First-principles data

[r²SCAN+D3(BJ)] triclinic C22H12S4 (space group P-1): lattice parameter a = 5.900 angstrom, lattice constant b = 7.768 angstrom, unit-cell parameter c = 18.07 angstrom, ρ = 1.645 g/cm^3, mean NN distance = 1.232 angstrom; vs experiment: a = 5.929, b = 7.85, c = 18.07 Å (single crystal, 93.2 K, single-crystal X-ray diffraction, on the paper's own axes)
[rev-vdW-DF2] monoclinic In4N2PSb (space group Cm): heat of formation = 0.29 eV atom⁻¹
[PBEsol] tetragonal Li2TlAsS4 (space group I-42m): RI at 193 nm = 1.682, optical extinction coefficient at a wavelength of 193 nm = 2.040, directionally averaged long-wavelength refractive index = 2.601
[PBEsol+SOC] orthorhombic NbCo (space group Pmma): density of states N(E) averaged over approximately E_F ± 0.2 eV = 1.076 states/eV per atom
[r²SCAN+rVV10] FePt2Ag (space group P4/mmm): computed band gap = 0.00 eV
[PBEsol] monoclinic Zr5CrN6 (space group C2/m), on the lattice of Ti5CrN6: mean NN distance = 2.045 angstrom, ⟨d⟩ from the Zr site to its 6 NNs = 2.108 angstrom
[HSE06] tetragonal NbAgSi2 (space group P4/nmm): computed band gap = 0.00 eV
[PET-OMAD-S (machine-learned potential)] trigonal MgCdHg2Se4 (space group P3m1), -3% biaxial strain in the (0001) plane, other dimensions held: strain energy = 18.44 meV/atom, ⟨σ_∥⟩ (tension positive) = -3.751 GPa
[r2SCAN] hexagonal Y3RuGa3Ge2 (space group P-62m): lattice parameter a = 6.974 angstrom, unit-cell parameter c = 4.211 angstrom, ρ = 6.761 g/cm^3, mean NN distance = 2.747 angstrom
[r2SCAN] rhombohedral NbCu4 (space group R-3m): heat of formation = 0.15 eV atom⁻¹
[GLLB-SC] monoclinic SnGeSSe (space group Pm), +0.75% shear strain between [100] and [001]: average electron effective mass = 0.31 m0
[r2SCAN] HfTi2Cr2N5 (space group R-3m) (remark: not the ground state; doubtful): mean atomic volume = 9.7 Å³/atom